DFT results

[rev-vdW-DF2] Ti6Na2O13 (space group #12): unit cell dimension a = 15.125 angstrom, unit-cell edge length b = 3.739 angstrom, c-axis length = 9.221 angstrom, ∠(a, c) = 98.83 deg
[BEEF-vdW] D022 Al3Nb: unit cell dimension a = 3.850 angstrom, c-axis length = 8.624 angstrom [experiment: a = 3.848, c = 8.615 Å (tetragonal)]
[PBE0] monoclinic Sn5Cu6: unit cell dimension a = 11.064 angstrom, unit-cell edge length b = 7.286 angstrom, c-axis length = 9.876 angstrom, ∠(a, c) = 98.80 deg [experiment: a = 11.022, b = 7.282, c = 9.827 Å (on the paper's own axes)]
[HSE] Li2MoO6Te (space group #14): unit cell dimension a = 5.360 angstrom, unit-cell edge length b = 13.167 angstrom, c-axis length = 8.430 angstrom, ∠(a, c) = 124.60 deg
[PBE+D3] KH3Se2O6 (space group Pbcn): unit cell dimension a = 16.005 angstrom, unit-cell edge length b = 6.272 angstrom, c-axis length = 6.384 angstrom
[RPBE] MgBa3Sb2O9 (space group #194): unit cell dimension a = 5.985 angstrom, c-axis length = 14.810 angstrom [experiment: a = 5.844, c = 14.409 Å (diffraction)]
[GGA-PBE] fluorite-type TbO2, 4f electrons in the valence: unit cell dimension a = 5.318 angstrom [experiment: a = 5.22 Å (fluorite type)]
[optB88-vdW] trigonal ZrLi2F6: unit cell dimension a = 4.983 angstrom, c-axis length = 4.664 angstrom [experiment: a = 4.97, c = 4.66 Å]
[r²SCAN] GaCl3 (space group #12): unit cell dimension a = 12.616 angstrom, unit-cell edge length b = 6.997 angstrom, c-axis length = 7.249 angstrom, ∠(a, c) = 126.79 deg
[MS2] mullite-type Mn2BiO5: unit cell dimension a = 7.499 angstrom, unit-cell edge length b = 8.551 angstrom, c-axis length = 5.717 angstrom [experiment: a = 7.53, b = 8.528, c = 5.754 Å (orthorhombic Pbam, phase P1 (magnetic ground state), 10 K, synchrotron powder XRD, on the paper's own axes)]
[vdW-DF2] inyoite (CaB3O3(OH)5·4H2O): unit cell dimension a = 8.552 angstrom, unit-cell edge length b = 12.300 angstrom, c-axis length = 10.774 angstrom, ∠(a, c) = 114.41 deg
[r2SCANh] VTl3S4 (space group #217): unit cell dimension a = 7.591 angstrom [experiment: a = 7.51 Å]